Simulation summary

In experiments on YSeF (Pnma), the volume is 21.28 Å³/atom (diffraction). Calculations on yttrium selenide fluoride (space group No. 186) with SCAN+rVV10 yield a cell volume per atom of 20.7 Å^3/atom.

With PET-OMat-S (machine-learned potential), we obtain for Al<sub>4</sub>N<sub>3</sub>As (space group No. 8) a cell volume per atom of 13.3 Å^3/atom.